First-principles data

[GGA-PBE] Au2AsPO8 (space group C2) (remark: doubtful): hole effective mass mh* harmonically averaged over directions = 2.546 mₑ
[GGA-PBE] MoReSe4, sheet: electronic density of states near the Fermi level (within about 0.2 eV) = 0.482 states/eV per atom
[PBE+D3(BJ)] TiSSe (space group C2/m), keeping the HfSSe lattice: bulk modulus = 12 GPa
[GGA-PBEsol] SnSi3 (space group R3m), +3% biaxial strain in the (0001) plane: a = 4.156 Å, unit-cell edge length c = 19.61 Å, density ρ = 3.448 g/cc, average nearest-neighbor distance = 2.438 Å, smallest first-neighbour distance of silicon = 2.346 Å, maximum first-shell bond length around silicon = 2.603 Å
[r²SCAN] SrBi2Ta2O9 (space group I4/mmm), -2% biaxial strain in the (001) plane: a = 3.833 Å, unit-cell edge length c = 25.23 Å, density ρ = 9.064 g/cc, average nearest-neighbor distance = 2.098 Å, smallest first-neighbour distance of oxygen = 1.894 Å, maximum first-shell bond length around oxygen = 2.294 Å [expt.: unstrained SrBi2Ta2O9 (Cmc21): density = 8.801 g/cm³ (from XRD lattice parameters); unstrained SrBi2Ta2O9 (I4/mmm): a = 3.927, c = 25.142 Å (diffraction)]
[MS2] FeNi2O4 (space group Fd-3m) (remark: doubtful): electronic density of states near the Fermi level (within about 0.4 eV) = 0.733 states/eV per atom
[GGA-PBEsol] ZrN (space group P63/mmc): electronic density of states near the Fermi level (within about 0.2 eV) = 0.348 states/eV per atom, mean carrier speed at the Fermi energy = 5.640 10⁵ m/s
[PET-MAD-S 1.6 (machine-learned potential)] Cu4ClI3 (space group Cm), +3.6% shear strain between [001] and [010]: E(ε) − E(0) = 1.314 meV per atom, σ_shear = 0.472 GPa
[HSE] Li3TaSe2Te2 (space group F-43m): calculated E_gap = 2.86 eV
[GGA-PBEsol] Hf5CN4 (space group R-3m), biaxial ε∥ = -1.6%, (0001) plane: cell volume per atom = 11.4 Å3/atom
[r²SCAN] zinc-blende FeN, biaxial ε∥ = -1.2%, (001) plane: electronic density of states near the Fermi level (within about 0.2 eV) = 0.551 states/eV per atom, mean carrier speed at the Fermi energy = 4.050 10⁵ m/s, E(ε) − E(0) = 2.575 meV per atom, avg. in-plane stress (+ = tension) = -3.469 GPa
[r²SCAN] ScAs (space group Fm-3m), keeping the YAs lattice: bulk modulus = 40 GPa
[GGA-PBE] InSe, 2D form, +2.4% in-plane uniaxial strain perpendicular to the shortest lattice vector, other dimensions fixed: CBM effective mass = 0.18 mₑ
[GGA-PBEsol] HfGe2SiO8 (space group Cmmm): transverse sound velocity vt of the polycrystalline aggregate = 4.424 km/s, Debye characteristic temperature from elastic data = 685.4 K
[GGA-PBEsol] BeZn2S2Se (space group P3m1): second-order elastic constant C13 = 45.32 GPa, second-order elastic constant C33 = 156.6 GPa, second-order elastic constant C44 = 33.24 GPa, νH = 0.294, longitudinal sound velocity vl (polycrystalline) = 5.483 km/s, transverse sound velocity vt of the polycrystalline aggregate = 2.963 km/s
[AM05] Cd3ZnBr8, sheet: electron affinity (EA) = 3.28 eV
[GGA-PBE] Sr2MgReO6 (space group Fm-3m), pressurized to 5 GPa: a = 7.880 Å, density ρ = 6.539 g/cc, average nearest-neighbor distance = 2.105 Å, smallest first-neighbour distance of rhenium = 1.923 Å, maximum first-shell bond length around rhenium = 1.923 Å, ΔV/V0 = -3.433 %
[GGA-PBEsol] In3BN4 (space group Pm): density ρ = 6.682 g/cc, average nearest-neighbor distance = 1.857 Å, a = 5.328 Å, cell parameter along the b axis = 3.330 Å, unit-cell edge length c = 5.761 Å, β angle of the conventional unit cell = 90.79 °
[GGA-PBE] CsCl-type RuSi (space group Pm-3m): longitudinal sound velocity vl (polycrystalline) = 6.808 km/s, transverse sound velocity vt of the polycrystalline aggregate = 3.501 km/s, Debye characteristic temperature from elastic data = 500.8 K
[GW (G0W0@LDA)] Rb2PdC2 (space group P-3m1): calculated smallest valence-to-conduction band gap at the same k-point = 2.155 eV [expt.: smallest direct gap = 2.77 eV (powder, diffuse reflectance)]
[GGA-PBE] CoIr2NiSi4 (space group Pm), biaxial ε∥ = -1%, (001) plane: electronic density of states near the Fermi level (within about 0.2 eV) = 0.301 states/eV per atom, E(ε) − E(0) = 2.999 meV per atom, avg. in-plane stress (+ = tension) = -3.392 GPa
[LAK] Mn2ZrTiO6 (space group R3) (remark: doubtful: it includes the strain energy of another functional's geometry): formation enthalpy = -2.97 eV/atom
[GGA-PBEsol] BaPbHf2O6 (space group Pmm2), uniaxially strained by +0.8% along [001]: maximum first-shell bond length around barium = 3.067 Å, average lateral strain = -0.187 %
[GGA-PBEsol] WMo (space group Cmme), +1.6% biaxial strain in the (001) plane, other dimensions held: lowest optical phonon frequency at Γ (imaginary shown as negative) = 101.8 cm-1
[GGA-PBEsol] MgScSe2I (space group I-4m2), +2.25% shear strain between [001] and [100]: calculated smallest valence-to-conduction band gap at the same k-point = 1.773 eV
[SevenNet-l3i5 (machine-learned potential)] Mg2CuO3 (space group Immm): lowest optical phonon frequency at Γ (imaginary shown as negative) = 159.9 cm-1
[PET-OMat-S (machine-learned potential)] CSi3 (space group P-4m2): lowest optical phonon frequency at Γ (imaginary shown as negative) = 216.0 cm-1
[DFT-LDA] Ru (space group Fm-3m): cell volume per atom = 13.1 Å3/atom [expt.: Ru (P63/mmc): volume = 13.57 Å³/atom (diffraction)]
[GGA-PBE] Ba3HfPb2O9 (space group P4/mmm): cell volume per atom = 15.9 Å3/atom
[GGA-PBE] Nb3VSe4Te4 (space group P3m1): net magnetic moment μ = 0.07 μ_B/atom
[MACE-MPA-0 (machine-learned potential)] LaFeSi (space group P4/nmm), +1% uniaxial strain along [110], other dimensions held: E(ε) − E(0) = 0.948 meV per atom, σ (uniaxial, tension positive) = 1.525 GPa
[DFT-LDA] RhTe2 (space group P-3m1), keeping the CoTe2 lattice: calculated E_gap = 0.00 eV [expt.: unstrained RhTe2 (pyrite type, Pa-3): band gap = 0 eV (a metal, no gap)]